Crystal; Symmetry; System; Functional; Remark; Highest optical phonon frequency at Γ [cm⁻¹]; measured
rock-salt PbSe; Fm3̄m; +2.4% [001] uniaxial strain; GGA-PBEsol; without LO-TO splitting; 53; unstrained PbSe (NaCl type, Fm-3m): zone-centre TO phonon = 44 cm⁻¹ (77 K)
hexagonal Li3P; P63/mmc; +2% biaxial strain in the (0001) plane, other dimensions held; GGA-PBEsol; without LO-TO splitting; 490; -
tetragonal In₂AlSb₃; I4̄m2; -; GGA-PBEsol; without LO-TO splitting; 304; -
trigonal VNbCN; P3m1; -; SevenNet-l3i5 (machine-learned potential); without LO-TO splitting; 810; -
rock-salt YSe; Fm-3m; -; GGA-PBEsol; without LO-TO splitting; 213; -
zinc-blende ZnSe; F-43m; +1.6% biaxial strain in the (001) plane; PET-MAD-S 1.6 (machine-learned potential); without LO-TO splitting; 204; unstrained ZnSe (zinc blende, F-43m): highest zone-centre phonon = 205 cm⁻¹ (powder, 300 K, Raman scattering)
CdI2-type PdTe₂; -; -1.2% (0001) biaxial strain; GGA-PBE; without LO-TO splitting; 181; -
rock-salt ZrN; Fm-3m; -2.25% biaxial strain in the (001) plane, other dimensions held; GGA-PBEsol; without LO-TO splitting; 567; -
beta-cristobalite-type GeO₂; I4̄2d; -; PET-OMAD-S (machine-learned potential); without LO-TO splitting; 890; GeO2 (rutile-type, P42/mnm): highest zone-centre phonon = 873 cm⁻¹ (300 K, micro-Raman spectroscopy)
trigonal AlBNP; P3m1; -1% [11̄00] uniaxial strain; GGA-PBEsol; without LO-TO splitting; 856; -
hexagonal TaSbS₂; P6̄m2; -; GGA-PBEsol; without LO-TO splitting; 387; -
rhombohedral ordered Cd₀.₅Zn₀.₅Se; R3m; -; GGA-PBE; without LO-TO splitting; 199; -
cubic ReSTe; F4̄3m; -; PET-OMAD-S (machine-learned potential); without LO-TO splitting; 427; -
LiAg; Pm-3m; on the lattice of MgAg; PET-OMAD-S (machine-learned potential); without LO-TO splitting; 264; -
trigonal ordered Si₀.₅Sn₀.₅; P3m1; -; PET-OMAD-S (machine-learned potential); without LO-TO splitting; 435; -
tetragonal GaBP₂; P4̄m2; -; PET-MAD-S 1.6 (machine-learned potential); without LO-TO splitting; 688; -